We ran PBEsol on indium gallium aluminum nitride (InGa3Al2N6) (P3m1) (remark: without LO-TO splitting) and found that its ω_max(Γ) is 785 cm-1. We ran PET-MAD-S 1.6 (machine-learned potential) on SrAlPdGe2 (I-4m2) (remark: without LO-TO splitting) and found that its ω_max(Γ) is 302 cm-1. When rubidium aluminum silicide (RbAlSi) (P-6m2) is calculated with AM05 (remark: without LO-TO splitting), the ω_max(Γ) is 436 cm-1. When SC16 gallium(III) arsenide (uniaxial [001] strain of +3%, laterally clamped) is calculated with Tersoff (force field) (remark: without LO-TO splitting), the ω_max(Γ) is 378 cm-1. In experiments on unstrained GaAs (F-43m), the highest zone-centre phonon is 267.5 cm⁻¹ (zone-centre TO phonon). When lanthanum bismuth oxide (LaBiO4) (C2/c) is calculated with r2SCAN+D4 (remark: without LO-TO splitting), the ω_max(Γ) is 631 cm-1. We ran MACE-MPA-0 (machine-learned potential) on Cd4RbP2As (R-3m) (+1% equibiaxial strain in (0001)) (remark: without LO-TO splitting) and found that its ω_max(Γ) is 243 cm-1. We ran PET-OMat-S (machine-learned potential) on In4NSb3 (Pmm2) (remark: without LO-TO splitting) and found that its ω_max(Γ) is 442 cm-1. When intermetallic TiTaNb6 (Amm2) is calculated with SevenNet-0 (machine-learned potential) (remark: without LO-TO splitting), the ω_max(Γ) is 158 cm-1. We ran HSE06 on intermetallic AgAl4 (R-3m) (fixed CoAl4 cell) (remark: without LO-TO splitting) and found that its ω_max(Γ) is 429 cm-1. When GeO (Imm2) (at 2 GPa) is calculated with r2SCAN+rVV10 (remark: without LO-TO splitting), the ω_max(Γ) is 616 cm-1. When Ni4AgAl5 (P4/mmm) is calculated with PET-OMat-S (machine-learned potential) (remark: without LO-TO splitting), the ω_max(Γ) is 356 cm-1. We ran PBEsol on intermetallic Ag2Cu (I4/mcm) (remark: without LO-TO splitting) and found that its ω_max(Γ) is 281 cm-1. We ran Stillinger-Weber (force field) on ZnCd5SSe5 (R3) (-1% equibiaxial strain in (0001)) (remark: without LO-TO splitting) and found that its ω_max(Γ) is 358 cm-1. We ran BLYP on cesium silver rhodium fluoride (Cs2AgRhF6) (Fm-3m) (remark: without LO-TO splitting) and found that its ω_max(Γ) is 447 cm-1. When Ga6P2AsSb3 (P3m1) (+2.4% uniaxial strain parallel to [0001]) is calculated with r2SCAN (remark: without LO-TO splitting), the ω_max(Γ) is 342 cm-1. We ran PBEsol on sodium scandium bismuth oxide (NaScBi2O6) (R3) (-1.5% equibiaxial strain in (0001)) (remark: without LO-TO splitting) and found that its ω_max(Γ) is 559 cm-1.